Compound  Space group  Case  Theory  Remark  Result  observed
SrCu2O2  I41/amd  +0.5% biaxial strain in the (001) plane  HSE06  -  calculated minimum direct band gap 3.246 eV  unstrained SrCu2O2 (I41/amd): band gap = 3.3 eV
rhombohedral molybdenum(IV) sulfide  -  uniaxially strained by +2% along [1-100], zero transverse strain  LDA  -  calculated minimum direct band gap 1.721 eV  -
tetragonal Mg2AgGaSe4  I-42m  +3.38% [100]/[001] shear strain  r2SCAN  -  calculated minimum direct band gap 1.947 eV  -
cubic antiperovskite Ca3NSb  -  at 1.5 GPa  GW (G₀W₀@PBE)  -  calculated minimum direct band gap 0.930 eV  -
K3VO4  I-42m  -1% biaxial strain in the (001) plane  LDA  -  calculated minimum direct band gap 3.557 eV  -
trigonal ScIn2N3  P3m1  -  WC  -  calculated minimum direct band gap 0.664 eV  -
monoclinic Ba2CaSnTe4  P2/m  at the lattice parameters of Sr2CaSnTe4  HISS+SOC  -  calculated minimum direct band gap 2.179 eV  -
Lu2Se3  C2/m  -  vdW-DF-cx  -  calculated minimum direct band gap 1.706 eV  -
trigonal Li3YAs2  P-3m1  -  LDA  doubtful: the gap is so narrow that the bands may be crossed or inverted  calculated minimum direct band gap 1.076 eV  -
orthorhombic SrLuAgSe3  Cmcm  -  HSE06  -  calculated minimum direct band gap 2.450 eV  -
AuBiS2  R-3m  +1.5% biaxial strain in the (0001) plane, other dimensions held  HSE06  -  calculated minimum direct band gap 2.216 eV; strain energy 3.589 meV/atom; mean in-plane stress (negative in compression) 1.296 GPa  -
orthorhombic Cs2TlCl3  Immm  -0.75% isotropic strain within the (001) plane  r2SCAN  -  calculated minimum direct band gap 4.531 eV  -
Na3VS3Se  R3m  -  HSE06  -  calculated minimum direct band gap 3.079 eV  -
rhombohedral tetraaluminium tricarbide  R-3m  +2% [11-20] uniaxial strain  GW (G₀W₀@HSE06)  -  calculated minimum direct band gap 2.975 eV  -
tetragonal AgGaI4  I-4  -  evGW0@r2SCAN  -  calculated minimum direct band gap 4.518 eV  -
zinc-blende boron monophosphide  -  -1.2% isotropic strain within the (111) plane  PBEsol  -  calculated minimum direct band gap 3.192 eV  BP (F-43m): smallest direct gap = 4.25 eV (film, photo- and electroreflectance)